Computed values

## Bi1 O2 (#2), point defect Re$_{Bi}$ (6-fold site), 1 in 12
rMS-RPBEl results
remark: doubtful: it includes the strain energy of another functional's geometry
substitution energy: -3.2 eV

## Ca2 Na3 O6 Ta1 (#70)
BLYP results
calculated widest gap near the Fermi level: 4.326 eV
calculated gap between filled and empty levels: 4.326 eV

## Nb2Se (P4/nmm), sheet, 2 layers
r2SCAN results
density of states within about 0.2 eV of the Fermi level: 0.586 states/eV per atom

## Hf5 Si4 (#92), point defect As$_{Si}$ (site 1 of 2), 1 in 16
r2SCAN results
lattice constant a: 7.040 Å
lattice constant c: 12.85 Å
mean distance from the doped site to its 9 nearest neighbours: 2.770 Å
change in volume per atom: 0.178 %

## Ba2 O6 Sb1 Sc1 (#225), point defect S$_{O}$, 1 in 24
HSE06 results
calculated widest gap near the Fermi level: 4.435 eV
calculated gap between filled and empty levels: 4.435 eV
experiment: undoped Ba2 O6 Sb1 Sc1 (Fm-3m): band gap 4.2 eV (powder, diffuse reflectance)

## tetragonal perovskite SrHfO$_3$, point defect Rb$_{Sr}$, 1 in 8
r2SCAN results
remark: doubtful
net spin moment of the cell: 0.434 μB
largest spin moment on one atom: 0.031 μB

## Cr1 Nb3 (#225)
HSE12s results
density of states within about 0.4 eV of the Fermi level: 0.928 states/eV per atom

## Sc4Ru2NiGa (R-3m), Y substituting for Sc (next to 3 Ga, 1 Ni, 4 Ru and 6 Sc), 1 in 16
HSE06 results
remark: doubtful: it includes the strain energy of another functional's geometry
substitution energy: 0.7 eV